Computed values

formula	symmetry	system	functional	result	measured
Li<sub>2</sub>S	#186	-	HSE06	magnetization M 0.00 μB per atom	-
AgAuTe	P21/c	-	r2SCAN+rVV10	K<sub>0</sub> 41 GPa	-
MnV<sub>3</sub>	#223	-	PBE	average volume per atom 12.7 Å³/atom	-
GeLi<sub>2</sub>O<sub>3</sub>	#36	start: r²SCAN	G₀W₀@r2SCAN	minimum direct G0W0 band gap (r2SCAN starting point) 7.12 eV; direct QP gap minus fundamental QP gap (G_0W_0 from r2SCAN) 0.03 eV	optical gap = 6.0 eV
Cs<sub>2</sub>CuF<sub>6</sub>Tl	#65	-	r2SCAN+rVV10	density 6.03 g/cc; E<sub>coh</sub> 3.78 eV atom⁻¹	-
AlO<sub>4</sub>P	#82	gap: HSE06	the Bethe-Salpeter equation (on r2SCAN's bands)	BSE binding energy of the lowest singlet exciton 1.515 eV; energy separation from S<sub>1</sub> to the first bright excitonic state 1375 meV	-
AuVF7	P1	-	r2SCAN+U	energy gain of the FM state over the most stable alternative spin configuration -20 meV per magnetic atom	-
Ag<sub>2</sub>RaSnTe<sub>4</sub>	#40	-	r2SCAN+rVV10	calculated bandgap energy 1.00 eV	-
LaWMo3N5	Pmmm	-	r2SCAN	elastic shear modulus 172 GPa; tensile modulus 419 GPa	-
AgCuS	#62	-	PBEsol	calculated direct gap E<sub>g</sub>^dir 0.53 eV	AgCuS (room-temperature orthorhombic (beta), Cmc21): band gap = 1.25 eV (powder, 300 K, diffuse reflectance)
Mo2MnSi2	P4/mbm	-	r2SCAN	average volume per atom 14.0 Å³/atom	-
CsCl-type LaZn(210) surface	#221	-	r2SCAN	WF 2.97 eV	-
Hg2InF5	C2/m	-	HSE06	average volume per atom 18.3 Å³/atom	-
Ag<sub>2</sub>PRbS<sub>4</sub>	#121	-	r2SCAN+rVV10	magnetization M 0.00 μB per atom	-
MgPt<sub>4</sub>Zn<sub>3</sub>	#123	-	r2SCAN	formation enthalpy -0.71 eV atom⁻¹	-
Cr<sub>3</sub>F<sub>7</sub>	#2	-	r2SCAN+U	formation enthalpy -2.81 eV atom⁻¹	-
TaGa3	I4/mmm	-	PBE	K<sub>0</sub> 127 GPa	-
Cs3PrS3	C2/m	-	r2SCAN	formation enthalpy -1.66 eV atom⁻¹	-
Ca<sub>3</sub>FeNaO<sub>5</sub>	#12	-	r2SCAN+U	density 3.68 g/cc; energy relative to competing phases 89 meV atom⁻¹	-
BeCl<sub>2</sub>	#164	-	vdW-DF3-opt2	calculated bandgap energy 5.75 eV	-
TlSe-type InS<sub>2</sub>Tl	-	gap: HSE06, wavelength: 589, thickness: 500	PBE with spin-orbit coupling, by independent particles and with the shift to HSE06's gap, at long wavelengths	n(0) (IPA, with SOC) 2.78; static-limit birefringence Δn(0) at the independent-particle level (SOC included) 0.135	-
Co<sub>3</sub>Fe<sub>3</sub>O<sub>8</sub>	#166	-	r2SCAN	average volume per atom 10.2 Å³/atom	-
HfO<sub>6</sub>PtSr<sub>2</sub>	#87	-	HSE06	calculated direct gap E<sub>g</sub>^dir 3.53 eV	-
AuGaLa	#62	-	r2SCAN	density 9.63 g/cc; energy relative to competing phases -11 meV atom⁻¹; E<sub>coh</sub> 4.26 eV atom⁻¹; total DOS at the Fermi energy 0.83 per eV per atom	-